Simulation summary

r²SCAN+rVV10 with HSE06 band edges run on γ-gallium selenide, Br incorporated on the Se sublattice, site 3a at 0 0 0.29 finished: PL FWHM (300 K, hole capture, initial charge 0) = 0.46 eV
r2SCAN run on molybdenum diphosphide (Cmc21, No. 36), (021)-oriented surface, P termination above P and Mo finished: average surface energy = 1.71 J m⁻², average of the principal surface stresses (mean of both faces, tension positive) = 4.3 N/m
r2SCAN run on NiNb3S6 (P6322, No. 182), (10-11)-oriented surface, S termination above Nb, S, S, Nb, S and Ni and, on the other side, S termination above Nb, S, S, Nb, S, S, Nb, S and Ni finished: average surface energy = 1.33 J m⁻², average of the principal surface stresses (mean of both faces, tension positive) = 0.5 N/m
r²SCAN+rVV10 run on As2SeS2 (P21/c, No. 14), (101)-oriented surface, AsSeS termination above As2S2, from the bulk band edges finished: EA = 4.65 eV
r²SCAN+rVV10 with HSE06 band edges run on 1T-titanium disulfide, Ti self-interstitial (remark: further charges may be stable; Its formation energy is below zero at every Fermi level, so either the crystal takes up this defect in bulk, or a competing phase that would limit it isn't listed) finished: (+/0) donor level above the valence band = 0.62 eV, (+/0) donor level below the conduction band = 0.00 eV
r2SCAN run on monoclinic hafnium oxide, complex of C incorporated on the O sublattice and Nb incorporated on the Hf sublattice finished: metastable (2+/+) double donor level above the valence band = 2.07 eV, metastable (+/0) donor level above the valence band = 1.77 eV, metastable (0/−) acceptor level above the valence band = 1.78 eV
r²SCAN+rVV10 run on BaCaMnTe3 (Cmcm, No. 63), (001)-oriented surface, half a layer of Ca termination above Te finished: Mn magnetic moment (topmost sites, within atomic spheres) = 4.29 μ_B
r²SCAN+rVV10 run on 1T-nickel ditelluride (P-3m1, No. 164), (01-11)-oriented surface, Te termination above Ni finished: electron work function = 4.87 eV; vs expt.: NiTe2 (P-3m1): work function 4.5 eV (single crystal, (0001) face, 300 K, low-energy cutoff in two-photon photoemission)
PBE0 run on β-gallium oxide, complex of C incorporated on the O sublattice and F incorporated on the O sublattice (remark: the host may rearrange around C_O–F_O(+3); the host may rearrange around C_O(+2)) finished: binding energy Eb (isolated defects minus complex) for (C_O-F_O)^{3+} formed from C_O^{2+} + F_O^{+} = -0.30 eV
r2SCAN run on SrNi2Ge (P63/mmc, No. 194), (0001)-oriented surface, half a layer of Sr termination above Ni finished: electron work function = 2.38 eV
r2SCAN run on YCr2Al20 (Fd-3m, No. 227), (110)-oriented surface, 2 Al termination above 5 Al finished: electron work function = 4.37 eV
HSE06 run on La2MoO6 (I-42m, No. 121), (102)-oriented surface, O (out of LaO) termination above La (out of LaO) and O, from the bulk band edges finished: EA = 2.17 eV
HSE06 run on ordered Ba0.875Sr0.125TiO3 (I4mm, No. 107), (110)-oriented surface, half a layer of O termination above Ba4Ti4O4, from the bulk band edges finished: IP = 7.11 eV
HSE06 run on boron thiophosphate (I222, No. 23), (010)-oriented surface, 2 S termination above BP, from the bulk band edges finished: IP = 6.58 eV
r2SCAN run on SrPtSbO6 (P312, No. 149), (0001)-oriented surface, half a layer of Sr termination above 3 O finished: half the trace of the surface stress tensor (tensile positive) = -0.9 N/m
r²SCAN+U run on Ni3Mo2O8(SeO3) (P-1, No. 2), (010)-oriented surface, half a layer of O termination above Se finished: γ_surf = 0.61 J m⁻²